Calculated properties

Compound & Space group & Case & Theory & Remark & Result & experiment \\
\hline
Ag2ZnI4 (silver zinc iodide) & #39 & - & r²SCAN50 & - & calculated smallest direct gap 5.057 eV & - \\
CsMg2I5 (cesium magnesium iodide) & #5 & - & r2SCAN & - & calculated smallest direct gap 4.203 eV & - \\
SrO2 & I4/mmm & - & HSE06 & - & calculated smallest direct gap 4.590 eV & - \\
Ba3V2O8 (barium vanadium oxide) & #166 & uniaxial strain ∥ [1-100]: -0.5% & HSE06 & - & calculated smallest direct gap 5.515 eV; median energy of the optical transitions 9.387 eV & unstrained Ba3V2O8 (R-3m): band gap = 3.8 eV (powder, diffuse reflectance) \\
PbMg2ZnTe4 (lead magnesium zinc telluride) & #25 & - & LDA & - & calculated smallest direct gap 1.733 eV & - \\
YLuAl2O6 (yttrium lutetium aluminum oxide) & #164 & - & PBE0-1/3 & - & calculated smallest direct gap 7.234 eV; median energy of the optical transitions 13.97 eV & - \\
orthorhombic CaZrO3 & Pnma & +1.6% uniaxial strain along [010], other dimensions held & CAM-B3LYP & - & calculated smallest direct gap 8.862 eV; median energy of the optical transitions 13.52 eV & - \\
InGeS3 & #12 & - & HSE06+D3(BJ) & - & calculated smallest direct gap 1.775 eV & - \\
Cd5ZnS5Se & #8 & - & LDA & - & calculated smallest direct gap 0.774 eV & - \\
Pb3Cd2S5 (lead cadmium sulfide) & #160 & - & HSE06 & - & calculated smallest direct gap 1.720 eV & - \\
Ga4Al3Sb4As3 & #44 & - & HSE06 & - & calculated smallest direct gap 1.136 eV; hole mass (harmonic mean over directions) 0.162 m_e & - \\
ordered InSe1.25S0.75 & #8 & Cm atomic arrangement with 33% mixed pairs & LDA & doubtful: the gap is so narrow that the bands may be crossed or inverted & calculated smallest direct gap 0.128 eV & - \\
Al3GaO4 & C2 & -1% biaxial strain in the (001) plane & HSE06 & - & calculated smallest direct gap 3.633 eV; median energy of the optical transitions 8.671 eV; energy relative to the unstrained cell 2.901 meV/atom; mean in-plane stress, positive in tension -3.376 GPa & - \\
ordered Cd0.6Zn0.4Se & #44 & - & HSE06 & - & calculated smallest direct gap 1.777 eV & Cd0.6Zn0.4Se (alloy, hexagonal wurtzite, P63mc): band gap = 2.2 eV (film, 300 K, optical transmission) \\
LiNb13O33 (lithium niobium oxide) & #12 & applied [100]–[010] shear of +1.5% & HISS & doubtful: the cells may differ in a second way, such as a distortion that only some of them made, so their differences needn't come from the stated change & calculated smallest direct gap 4.466 eV; hole mass (harmonic mean over directions) 6.745 m_e & - \\
CdGa4Sb4Se & R3m & +0.8% biaxial strain in the (0001) plane & HSE06 & - & calculated smallest direct gap 0.724 eV; energy relative to the unstrained cell 1.129 meV/atom; mean in-plane stress, positive in tension 0.928 GPa & - \\
UCdO4 (uranium cadmium oxide) & #65 & - & HISS & - & calculated smallest direct gap 4.859 eV & - \\
chalcopyrite LiInTe2 & - & - & GW (G₀W₀@PBE) & - & calculated smallest direct gap 2.394 eV & band gap = 1.5 eV (tetragonal, direct) \\
ordered PbS0.75Te0.25 & #12 & uniaxial strain ∥ [100]: +1.5% & revM06 & - & calculated smallest direct gap 2.261 eV & - \\
Zn3STe2 & #21 & (001)-plane biaxial strain: -2.25%, cell clamped out of plane & PBEsol & - & calculated smallest direct gap 0.494 eV & - \\
KMg4As3 (potassium magnesium arsenide) & #123 & - & HSE06 & - & calculated smallest direct gap 1.902 eV & - \\
Pb3MgSe4 (lead magnesium selenide) & #166 & uniaxial strain ∥ [1-100]: +0.75% & HSE06 & - & calculated smallest direct gap 0.934 eV & - \\
Pb2Cd4Se3Te3 & #8 & - & GW (G₀W₀@r²SCAN) & - & calculated smallest direct gap 1.773 eV & - \\
C4H2N10O7 & #7 & under 3 GPa pressure & LDA & - & calculated smallest direct gap 2.079 eV & - \\